Computed values

Calculations on tetragonal Ti5Ag3 (space group P-4m2) with PET-OMat-S (machine-learned potential) yield an elastic constant C44 of 39.86 GPa, a Poisson's ratio (Hill average) of 0.294, a longitudinal speed of sound in a polycrystal of 5.185 km/s, a transverse speed of sound in a polycrystal of 2.799 km/s and an elastic Debye temperature of 361.2 K.
Calculations on cubic magnesium silicofluoride (space group Fm-3m) with r²SCAN yield a calculated band gap of 8.52 eV.
Calculations on tetragonal In2PdNi (space group P4/mmm) (shear strain of +4.5% between the [001] and [100] directions) with PET-OMat-S (machine-learned potential) yield an energy relative to the unstrained cell of 5.532 meV/atom and a shear stress of 2.348 GPa.
With SevenNet-0 (machine-learned potential), we obtain for monoclinic Cd6TeS4Se (space group Cm) a bulk modulus of 45 GPa.
With PET-OMat-S (machine-learned potential), we obtain for monoclinic In3BiPt (space group Cm) a highest zone-centre vibration of the computed cell of 142.8 cm⁻¹.
Calculations on hexagonal Ti4C2GeCd (space group P-6m2) with LDA yield a density of states within about 0.2 eV of the Fermi level of 0.465 states/eV per atom.
With optB88-vdW, we obtain for LaYIn2S6 (space group Pmn21) a mean electron effective mass of 0.64 electron masses.
With r²SCAN, we obtain for tetragonal HfZr2Au (space group P4/mmm) a formation energy of -0.34 eV per atom.
Calculations on KRb3Sr4Bi2As2 (space group Imm2) with r²SCAN yield a hole mass (harmonic mean over directions) of 0.982 m_e, a highest zone-centre vibration of the computed cell of 158.2 cm⁻¹ and an energy of mixing from KRb3Sr4Bi4 and KRb3Sr4As4 in the I4mm structure of 8.491 meV/atom.
Calculations on scheelite-type lutetium vanadate with LDA yield a volume of 10.8 Å³ per atom. In experiments on LuVO4 (I41/amd), the volume is 12.80 Å³/atom (298 K, diffraction).
With PBEsol, we obtain for monoclinic Sr2Lu2Cu2Se3S3 (space group Cm) (ε = +3% along [010], all other strain components zero) (remark: without LO-TO splitting) a highest zone-center phonon frequency of 284 cm⁻¹.
Calculations on orthorhombic Mn3FeCo2Ni2 (space group C222) with TASK yield a density of states within about 0.4 eV of the Fermi level of 0.669 states/eV per atom, a spin polarisation near the Fermi level of -59.87 % and a largest spin moment on one atom of 3.586 μB.
Calculations on trigonal Mo2ZrS3Te3 (space group P3m1) (cell parameters taken from Hf2ZrS3Te3) with LDA yield a calculated band gap of 0.00 eV.
Calculations on rhombohedral TaMo2N3 (space group R32) with PBEsol yield a resistivity at 300 K of 24.8 μΩ cm.
Calculations on tetragonal TaAgGe2 (space group P4/nmm) with WC yield a volume of 16.5 Å³ per atom.
Calculations on tetragonal PtGaSi (space group P4/nmm) with HSE03+SOC yield a density of states within about 0.2 eV of the Fermi level of 0.279 states/eV per atom.
Calculations on B3P2Sb (space group P-4m2) with HSE06 yield a calculated band gap of 0.79 eV.
With PBEsol, we obtain for HfGa2Al (space group I4/mmm) a resistivity at 300 K of 12.2 μΩ cm.
With BEEF-vdW, we obtain for NiAs-type AlAs (space group P63/mmc) (-1% uniaxial strain along [0001]) a density of states within about 0.2 eV of the Fermi level of 0.181 states/eV per atom, a mean Fermi velocity of 7.065 10⁵ m/s, an energy relative to the unstrained cell of 0.531 meV/atom and a uniaxial stress, positive in tension of -1.243 GPa.
Calculations on tetragonal Y2VPO8 (space group I-4m2) with r²SCAN yield a mean electron effective mass of 1.84 electron masses.
Calculations on monoclinic KLaSn2O6 (space group C2/m) with LDA yield a calculated band gap of 2.54 eV.
Calculations on rhombohedral Hg2Zn3Se4Te (space group R3m) (-1% biaxial strain parallel to (0001)) with Hartree-Fock yield an energy relative to the unstrained cell of 1.845 meV/atom and a mean in-plane stress, positive in tension of -1.041 GPa.
Calculations on trigonal GdSc3In2N6 (space group P3m1) with PBEsol yield a density of 6.857 g/cm³, a mean distance to the nearest neighbour of 2.285 Å, a lattice constant a of 3.267 Å, a lattice constant c of 15.87 Å and a mean distance from the Gd site to its 6 nearest neighbours of 2.378 Å.
With RPA@r2SCAN, we obtain for rhombohedral TiNbC2 (space group R3m) a formation energy of -0.58 eV per atom.
Calculations on trigonal cerium oxytelluride (space group P-3m1) with PBEsol (remark: without LO-TO splitting) yield a highest zone-center phonon frequency of 351 cm⁻¹.
With PBEsol, we obtain for CoW (space group Pm-3m) (on the lattice of CoFe) (remark: doubtful) a mean Fermi velocity of 4.288 10⁵ m/s.
With r²SCAN, we obtain for monoclinic Li2RbPSe3S (space group Cm) a mean distance from S to its nearest neighbour of 2.050 Å and a mean distance from Se to its nearest neighbour of 2.215 Å.
With PBEsol, we obtain for orthorhombic Ti2NbSb (space group Ama2) an elastic Debye temperature of 289.2 K.
Calculations on rhombohedral Mg2NBr (space group R3m) with LDA yield a hole mass (harmonic mean over directions) of 0.750 m_e.
Calculations on Ni7Al (space group I4/mmm) with r²SCAN yield a volume of 10.8 Å³ per atom.
Calculations on wurtzite indium monobismuthide with HSE12s yield a calculated band gap of 0.00 eV.
With optB88-vdW, we obtain for tetragonal PoAl2S4 (space group I4/m) a hole mass (harmonic mean over directions) of 0.807 m_e, a shear modulus (Hill average) of 23.79 GPa, a Young's modulus (Hill average) of 56.50 GPa, an elastic constant C11 of 60.29 GPa, an elastic constant C12 of 0.86 GPa and an elastic constant C13 of 15.52 GPa.